Calculated properties

* Ag1 Cr1 K3 O8 Se1 (P3m1): DFT (PBE) formation energy per atom -1.49 eV atom⁻¹
* Co4CuAg3 (P-6m2): DFT (LDA) formation energy per atom 0.42 eV atom⁻¹
* Co2 Ge1 Si1 (P21): DFT (PBE) (remark: doubtful: it includes the strain energy of another functional's geometry) formation energy per atom -0.27 eV atom⁻¹
* Hg1 S1 Se1 Zn1 (P3m1): PBE+D3(BJ) (remark: doubtful: it includes the strain energy of another functional's geometry) formation energy per atom -0.43 eV atom⁻¹
* TaTe2 (P63mc), sheet, 1 layer: PBE+D3(BJ) formation energy per atom -0.16 eV atom⁻¹
* B4PN3 (Pm-3m): MACE-MPA-0 (machine-learned potential) formation energy per atom 1.15 eV atom⁻¹
* Mo1 S3 Te1 W1 (Pm), 2D form, 1 layer thick: r²SCAN+rVV10 (remark: doubtful: it includes the strain energy of another functional's geometry) formation energy per atom -0.71 eV atom⁻¹
* C5 Ge3 Si7 Sn1 (Cm): RPBE (remark: doubtful: it includes the strain energy of another functional's geometry) formation energy per atom 0.43 eV atom⁻¹
* Al1 Ga1 O3 (R3c): RPBE+D3 formation energy per atom -2.32 eV atom⁻¹
* WMo3S8 (Pm): SCAN (remark: doubtful: it includes the strain energy of another functional's geometry) formation energy per atom -0.75 eV atom⁻¹
* orthorhombic PtGe: rev-vdW-DF2 (remark: doubtful: it includes the strain energy of another functional's geometry) formation energy per atom -0.44 eV atom⁻¹ [experiment: formation enthalpy = -91 kJ/mol (by direct synthesis calorimetry)]
* Co1 Fe1 Ti2 (P4/mmm): SevenNet-l3i5 (machine-learned potential) formation energy per atom -0.45 eV atom⁻¹
* Cu2ZnGeSe4 (I-4): DFT (LDA) formation energy per atom -0.34 eV atom⁻¹
* Se4 Sn1 V1 (P2/m): DFT (LDA) (remark: doubtful: it includes the strain energy of another functional's geometry) formation energy per atom -0.44 eV atom⁻¹
* Ga1 Sn1 (I-4m2): DFT (PBE) formation energy per atom 0.07 eV atom⁻¹
* Ge2 Ni1 Pt1 (P21/m): DFT (PBE) (remark: doubtful: it includes the strain energy of another functional's geometry) formation energy per atom -0.38 eV atom⁻¹
* Br2 Cu1 (C2/m), 2D form, 1 layer thick: PBE+D3(BJ) formation energy per atom -0.37 eV atom⁻¹
* Hf1 O8 Ti1 Zr2 (P-1): DFT (r2SCAN) (remark: doubtful: it includes the strain energy of another functional's geometry) formation energy per atom -3.66 eV atom⁻¹
* Au1 Co1 (P4/mmm): DFT (PBE) formation energy per atom 0.27 eV atom⁻¹
* Si3 Sn5 (P-43m): PW91 formation energy per atom 0.14 eV atom⁻¹
* Ba2 Pb1 S4 Sn1 (P21): DFT (PBE) formation energy per atom -1.33 eV atom⁻¹
* Mg3Cd3Zn6Se8S4 (Cm): PET-MAD-S 1.6 (machine-learned potential) formation energy per atom -1.01 eV atom⁻¹
* C1 Ge4 Si5 (I-4m2): RPBE formation energy per atom 0.25 eV atom⁻¹
* Ba2Sr2Hf3ZrO12 (P-1): MACE-MPA-0+D3(BJ) (machine-learned potential) formation energy per atom -3.58 eV atom⁻¹
* Pt1 S4 Sn1 (C2/m): MS2 (remark: doubtful: it includes the strain energy of another functional's geometry) formation energy per atom -0.42 eV atom⁻¹
* Ba1 Zn2 (Imma): PET-OMat-S (machine-learned potential) formation energy per atom -0.20 eV atom⁻¹
* rutile RuO2: DFT (PBE) formation energy per atom -1.02 eV atom⁻¹ [experiment: formation enthalpy = -305 kJ/mol (tetragonal, 298 K)]
* Ag1 In1 O8 W2 (P2/c): SCAN (remark: doubtful: it includes the strain energy of another functional's geometry) formation energy per atom -1.97 eV atom⁻¹
* Ge2 Se1 Te1 (Pmc21): rev-vdW-DF2 formation energy per atom -0.14 eV atom⁻¹
* CdI2-type SnSe2, 2D form, 1 layer thick: PBE+D3 (remark: doubtful: it includes the strain energy of another functional's geometry) formation energy per atom -0.23 eV atom⁻¹
* S3 Se1 Sn2 (R-3m): DFT (LDA) (remark: doubtful: it includes the strain energy of another functional's geometry) formation energy per atom -0.46 eV atom⁻¹
* I2 N2 Nb1 W1 (Cm): DFT (LDA) formation energy per atom -0.47 eV atom⁻¹